{"compound": "Mg3Be3Zn2S8", "space_group": "C2/m, No. 12", "system": "at p = 2 GPa", "method": "HSE06@PBE", "calculated band-gap energy [eV]": 1.98}
{"compound": "Os2BSb", "space_group": "P21, No. 4", "method": "SevenNet-l3i5 (machine-learned potential)", "remark": "doubtful: it relaxed to a cell whose proportions differ from the given one's by over 8%", "bulk modulus K [GPa]": 176}
{"compound": "YGa2N3", "space_group": "P-3m1, No. 164", "method": "DFT (LDA)", "stiffness matrix element C33 [GPa]": 417.6, "stiffness matrix element C44 [GPa]": 90.71, "Poisson's ratio ν_H in the Hill approximation": 0.305, "longitudinal wave speed c_L in a polycrystal [km s⁻¹]": 6.913, "transverse sound velocity v_t of the polycrystalline aggregate [km s⁻¹]": 3.659, "Debye temperature from elastic wave velocities [K]": 551.8}
{"compound": "HfSi3O8", "space_group": "P2, No. 3", "method": "DFT-PBE", "effective mass of electrons [m₀]": 0.90}
{"compound": "InGaSe3", "system": "two-dimensional structure, uniaxially strained in-plane by +2%, normal to a shortest lattice vector, remaining dimensions unchanged", "method": "PET-MAD-S 1.6 (machine-learned potential)", "elastic strain energy [meV/atom]": 2.806, "uniaxial stress (tension positive) [N/m]": 1.609}
{"compound": "Co5Pt2SiGe3", "space_group": "P-6m2", "system": "at 6 GPa", "method": "DFT-r2SCAN", "remark": "doubtful", "mean atomic volume [Å^3/atom]": 13.4}
{"compound": "Zr3Si3N8", "space_group": "C2, No. 5", "method": "revPBE", "effective mass of electrons [m₀]": 0.67}
{"compound": "cubic perovskite PbSnO3", "space_group": "Pm-3m", "method": "PW91", "remark": "doubtful", "hole effective mass (harmonic mean over directions) [m₀]": 1.470}
{"compound": "RuWO5", "space_group": "P4/nmm, No. 129", "method": "MACE-MPA-0 (machine-learned potential)", "remark": "doubtful: it relaxed to a cell whose proportions differ from the given one's by over 8%", "mean atomic volume [Å^3/atom]": 19.2}
{"compound": "Pb3ZrTi2O9", "space_group": "Pmm2", "system": "-0.8% biaxial strain in the (001) plane", "method": "DFT-PBE", "elastic strain energy [meV/atom]": 0.545, "average in-plane normal stress (+ tensile, − compressive) [GPa]": -0.842}
{"compound": "KAsCO", "space_group": "R3m, No. 160", "method": "SevenNet-0 (machine-learned potential)", "formation enthalpy [eV per atom]": -0.45}
{"compound": "EuGeN2", "space_group": "P3m1, No. 156", "system": "-2% equibiaxial strain in (0001)", "method": "DFT-PBEsol", "strain along the (0001) plane normal [%]": 2.073}
{"compound": "SnS2", "system": "two-dimensional structure, uniaxial ε = -1.6% along the shortest lattice translation", "method": "HSE06@PBE", "ionization potential [eV]": 7.28}
{"compound": "TaSi3C4", "space_group": "Cm, No. 8", "method": "PET-OMAD-S (machine-learned potential)", "remark": "without LO-TO splitting", "ω_max(Γ) [cm^-1]": 1094}
{"compound": "LuCuBiI", "space_group": "P3m1, No. 156", "method": "DFT-HSE06", "calculated direct band gap [eV]": 0.204}
{"compound": "B1 CsF", "method": "MACE-MPA-0 (machine-learned potential)", "mean atomic volume [Å^3/atom]": 28.3, "observed": "volume = 27.11 Å³/atom (diffraction)"}
{"compound": "LaAgO2", "space_group": "R-3m", "system": "+1% uniaxial strain along [0001]", "method": "DFT (LDA)", "mean atomic volume [Å^3/atom]": 18.8}
{"compound": "ordered W0.5Mo0.5", "space_group": "R-3m, No. 166", "method": "DFT-PBEsol", "formation enthalpy [eV per atom]": 0.40}
{"compound": "Co2Pd3Si10", "space_group": "I4/mmm", "system": "-0.8% biaxial strain in the (001) plane", "method": "MACE-MPA-0 (machine-learned potential)", "elastic strain energy [meV/atom]": 0.555, "average in-plane normal stress (+ tensile, − compressive) [GPa]": -0.746}
{"compound": "Pt2Ge", "space_group": "P63/mmc", "method": "DFT-PBEsol", "mean density of states in a window of roughly ±0.2 eV centred on E_F [states/eV per atom]": 0.528}
{"compound": "ordered CdS0.5Se0.5", "space_group": "P4/mmm, No. 123", "method": "SevenNet-l3i5 (machine-learned potential)", "stiffness matrix element C44 [GPa]": 27.99}
{"compound": "MgBi2TiO6", "space_group": "R3, No. 146", "system": "+0.8% equibiaxial strain in (0001)", "method": "DFT (LDA)", "strain along the (0001) plane normal [%]": -0.588}
{"compound": "MoRhIr2", "space_group": "P3m1", "method": "SevenNet-0 (machine-learned potential)", "remark": "without LO-TO splitting", "ω_max(Γ) [cm^-1]": 228}
{"compound": "ZrSi3O8", "space_group": "Fmm2, No. 42", "system": "uniaxial ε_[001] = -3%, ε_⊥ = 0", "method": "DFT-PBE", "applied uniaxial stress (σ > 0 for tension) [GPa]": -3.550}
{"compound": "MgGeN2", "space_group": "P3m1, No. 156", "system": "-1.6% uniaxial strain parallel to [0001]", "method": "DFT-HSE06", "calculated direct band gap [eV]": 1.207, "observed": "MgGeN2 (Pna21): band gap = 4.28 eV (film, optical transmittance)"}
{"compound": "Pt3Al", "space_group": "I4/mcm, No. 140", "method": "PET-OMat-S (machine-learned potential)", "formation enthalpy [eV per atom]": -0.70, "observed": "Pt3Al (P4/mbm): formation enthalpy = -280 kJ/mol (quoted from the de Boer 1988 and Pretorius 1991 compilations)"}
{"compound": "InS", "space_group": "R3m, No. 160", "system": "at p = 1.5 GPa", "method": "HSE06@PBE", "calculated band-gap energy [eV]": 1.39, "observed": "InS (Pnnm) at ambient pressure: band gap = 1.9 eV (single crystal, 300 K, optical measurements)"}
{"compound": "ordered Sc0.25In0.25Al0.5N", "space_group": "P1, No. 1", "system": "P1-type order, 67% pairs of dissimilar atoms", "method": "DFT-PBEsol", "hole effective mass (harmonic mean over directions) [m₀]": 0.995}
{"compound": "CdNiO2", "space_group": "R-3m, No. 166", "method": "DFT (LDA)", "mean atomic volume [Å^3/atom]": 10.5}
{"compound": "2H-AlP", "system": "-2.4% equibiaxial strain in (11-20)", "method": "WC", "hole effective mass (harmonic mean over directions) [m₀]": 0.386, "elastic strain energy [meV/atom]": 12.34, "average in-plane normal stress (+ tensile, − compressive) [GPa]": -3.952}
{"compound": "LiV2O4", "space_group": "P2/m", "method": "DFT-PBEsol", "remark": "doubtful: it includes the strain energy of another functional's geometry", "formation enthalpy [eV per atom]": -2.28}
{"compound": "NiAg3Al3", "space_group": "Cm, No. 8", "method": "rSCAN", "remark": "doubtful: it includes the strain energy of another functional's geometry", "formation enthalpy [eV per atom]": -0.17}